First-principles data

According to WC, Mo1 Nb1 Pd1 Ta1 [F-43m, cubic] has an atomic volume of 16.4 A^3/atom.
At the MACE-MPA-0 (machine-learned potential) level, Ca1 Co2 Ge2 [I4/mmm, tetragonal] shows an atomic volume of 16.3 A^3/atom.
According to DFT-LDA, Al4 As4 B1 Sb1 [Imm2, orthorhombic] has a conduction-band effective mass of 0.35 m_0.
At the DFT (r2SCAN) level, Ca2 La1 Ni1 [P4mm, tetragonal] shows an a of 3.581 Å, a cell parameter along the c axis of 9.667 Å, a ρ of 3.720 g cm⁻³ and a mean nearest-neighbour distance of 3.138 Å.
At the DFT (PBEsol) level, Cu1 S3 Sr1 Y1 [Cmcm, orthorhombic] (remark: without LO-TO splitting) shows a highest phonon wavenumber at q = 0 (without LO–TO splitting) of 304 cm-1.
At the DD-PBE0 level, Ag1 B1 C4 N2 P2 [Cmm2, orthorhombic] shows a calculated band gap of 5.51 eV.
According to DFT (r2SCAN), Ni1 Pd8 Ru1 V2 [C2/m, monoclinic] ([010] axis strained uniaxially by +1.6%) has a N(E) within ~0.4 eV of E_F of 1.062 states/eV per atom, an E_strain of 1.887 meV atom⁻¹ and a uniaxial stress (tension positive) of 2.644 GPa.
At the DFT (PBEsol) level, Cu1 In1 N1 O1 [Pmc2_1, orthorhombic] shows a lowest ω_opt(Γ) (< 0 if imaginary) of 60.45 cm-1.
According to DFT (r2SCAN), Cd2 Hg1 S1 Se3 Zn1 [Cm, monoclinic] has a m_h* (harmonic average over directions) of 0.203 m_0, a highest phonon frequency at q = 0 for the cell used in the calculation of 290.9 cm-1 and a ΔH_mix relative to HgZn3SSe3 (Cm) and HgCd3SSe3 (Cm) of 2.999 meV atom⁻¹.
At the DFT-LDA level, BaAgBi [P63/mmc] shows a calculated band gap of 0.00 eV.
At the r2SCAN-L level, EuGe2-type CaSi2 [P-3m1] shows a calculated band gap of 0.00 eV. Experiment gives CaSi2 (3-layer polytype, R-3m) a band gap of 0 eV (metallic, no gap).
At the DFT-LDA level, F6 Fe1 Fr1 [R-3, rhombohedral] (using the FrOsF6 cell parameters) shows a calculated band gap of 1.31 eV.